Calculated properties

* pyrite-type SnO2 in Pa-3, at 2 GPa: DFT (PBE) a-axis lattice constant 5.140 Å, density 7.373 g cm⁻³, average nearest-neighbour interatomic distance 2.099 Å, d_min(O–first shell) 2.099 Å, longest O bond length in the first coordination shell 2.099 Å, (V − V_0)/V_0 -0.995 % [experiment: SnO2 (cassiterite, P42/mnm) at ambient pressure: density = 7 g/cm³ (synthetic)]
* As2 Bi1 Cd3 Sb1 in No. 187: DFT-LDA ΔE_f 0.27 eV/atom
* zirconium telluride ZrTe₂ in No. 164: SevenNet-0 (machine-learned potential) (remark: doubtful: it includes the strain energy of another functional's geometry) ΔE_f -0.89 eV/atom [experiment: formation enthalpy = -294.1 kJ/mol (powder, 298.15 K, fluorine combustion calorimetry)]
* TiTa intermetallic in No. 187: r2SCAN meta-GGA (remark: doubtful: it includes the strain energy of another functional's geometry) ΔE_f 0.16 eV/atom
* Ru, biaxial ε_∥ = +1.5%, (101̄0) plane: DFT (PBE) theoretical E_g 0.00 eV [experiment: unstrained Ru (P63/mmc): band gap = 0 eV (a metal, no gap)]
* gallium arsenide GaAs, -0.8% uniaxial strain parallel to [110]: DFT-LDA energy difference ΔE with respect to the unstrained lattice 0.544 meV per atom, applied uniaxial stress (σ > 0 for tension) -0.977 GPa
* Ba2 Bi1 O6 Sb1 in No. 123: CHGNet 0.3.0 (machine-learned potential) average volume per atom 16.7 Å³/atom [experiment: Ba2 Bi1 O6 Sb1 (R-3): volume = 15.66 Å³/atom (diffraction)]
* SnSi3C2Ge2 in P3m1: r2SCAN meta-GGA DOS within ~0.4 eV of E_F 0.235 states/eV per atom
* half-Heusler TiPtGe in F-43m, +2.4% uniaxial strain along [001]: LAK (remark: without LO-TO splitting) highest-frequency Γ mode without LO–TO splitting 250 1/cm
* Al2 As1 N1 in No. 8: PET-OMAD-S (machine-learned potential) average volume per atom 15.5 Å³/atom
* white tin (Sn), -1.6% uniaxial strain parallel to [110]: GFN1-xTB (tight binding) (remark: without LO-TO splitting) highest-frequency Γ mode without LO–TO splitting 212 1/cm [experiment: unstrained Sn (beta-Sn, body-centred tetragonal, I41/amd): highest zone-centre phonon = 125.1 cm⁻¹ (300 K, Raman scattering)]
* ordered In₀.₅Ga₀.₅As₀.₃₇₅Sb₀.₆₂₅ in No. 25: PET-OMat-S (machine-learned potential) bulk elastic modulus 44 GPa
* N2 O1 Zr2 in No. 139: r2SCAN meta-GGA (remark: doubtful) effective mass of electrons 0.37 m0
* lithium thorium nitride Li₂ThN₂ in No. 147: r2SCAN meta-GGA average volume per atom 13.0 Å³/atom [experiment: volume = 13.11 Å³/atom (diffraction)]
* Li4SrSe2Br2 in P4/mmm: SevenNet-0+D3(BJ) (machine-learned potential) bulk elastic modulus 28 GPa
* Al2 O5 Si1 in No. 63: DFT (PBEsol) average volume per atom 9.2 Å³/atom [experiment: Al2 O5 Si1 (P-1): volume = 9.14 Å³/atom (diffraction)]
* Ni₃Al₂ intermetallic in No. 123, biaxial ε_∥ = +0.75%, (001) plane: PET-OMat-S (machine-learned potential) average volume per atom 11.8 Å³/atom
* cubic perovskite LaFeO₃: r2SCAN meta-GGA DOS within ~0.2 eV of E_F 0.297 states/eV per atom, spin polarization around the Fermi energy -33.80 %, maximum local spin moment 3.726 μ_B [experiment: LaFeO3 (Pnma): ordered moment = 3.77 μB (powder, for Fe, time-of-flight neutron diffraction)]
* strontium titanium tin oxide Sr₂TiSnO₆ in No. 123, under 16 GPa: DFT-LDA theoretical E_g 3.21 eV
* Ge1 Hf2 O6 in No. 71: DFT (PBE) ΔE_f -2.59 eV/atom
* C2 Hf1 Si1 in No. 8: PET-MAD-S 1.6 (machine-learned potential) lowest ω_opt(Γ) (< 0 if imaginary) 77.23 1/cm
* Al1 Ga4 N1 Sb4 in No. 8: PET-MAD-S 1.6 (machine-learned potential) average volume per atom 24.7 Å³/atom
* AlCu in Pmmn, +2.4% biaxial strain in the (010) plane: r2SCAN meta-GGA theoretical E_g 0.00 eV [experiment: unstrained AlCu (body-centered orthorhombic): band gap = 0 eV (metallic, no gap)]
* NaPO3 in R-3c, -1.5% biaxial strain in the (0001) plane: DFT (PBE) average volume per atom 14.3 Å³/atom [experiment: unstrained NaPO3 (P21/c): volume = 13.12 Å³/atom (diffraction)]